First-principles data

PBE gives a (010)-oriented FeB-type SiTi surface (space group Pnma) (film thickness 3.6 Å) an electronic density of states near the Fermi level (within about 0.2 eV) of 0.846 states/eV per atom. vdW-DF-cx gives a nitrogen-for-oxygen substitution in cuprite-type Ag2O (1 out of 8) a theoretical highest occupied to lowest unoccupied eigenvalue gap of 0.000 eV. SevenNet-l3i5 (machine-learned potential) predicts that a (11-20)-oriented C2VWZr surface (space group R3m) (film thickness 7.7 Å) has a surface formation energy of 3.13 J m⁻². LDA gives the (100) surface of ThCu2Si2 (space group I4/mmm) (6.1 Å film) a theoretical Eg of 0.00 eV. PBE+D3 predicts that bcc Sn (space group Im-3m) has a V/N of 27.5 Å³/atom. Experiment gives Sn (I41/amd) a volume of 27.05 Å³/atom (diffraction). rev-vdW-DF2 gives the (111) surface of cubic SrF2 (space group Fm-3m) (13.5 Å film) a theoretical Eg of 6.17 eV. SevenNet-l3i5 (machine-learned potential) predicts that InGa2As3 (space group Imm2) has a V/N of 25.7 Å³/atom. vdW-DF2 predicts that a neutral oxygen monovacancy (site 6 of 10) in AsIn4O10P (space group P1) (relative to the pure elements, supercell of 32 atoms) (remark: doubtful: it includes the strain energy of another functional's geometry) has a defect formation enthalpy ΔHf of 3.81 eV.